Computed values

Ag2SrSiS3Se (#1) by optPBE-vdW → V/N 23.4 Å3/atom
Sn3O4 (tritin tetraoxide) (#14), +2% uniaxial strain parallel to [001] by HSE12s → calculated electronic band gap 2.38 eV; vs experiment: Sn3O4 (P21/c): band gap = 2.61 eV (nanostructure, diffuse reflectance)
BBr3 (P63/m), at 4 GPa by TASK → calculated electronic band gap 4.47 eV
Ga3AlAg6Sr2 (#187) by r2SCAN → ρ_calc 7.064 g/cm³, average nearest-neighbour interatomic distance 2.817 Å, a 5.786 Å, cell length c 8.582 Å, average nearest-neighbor distance around Ga (CN = 6) 2.723 Å, average nearest-neighbor distance around Al (CN = 6) 2.708 Å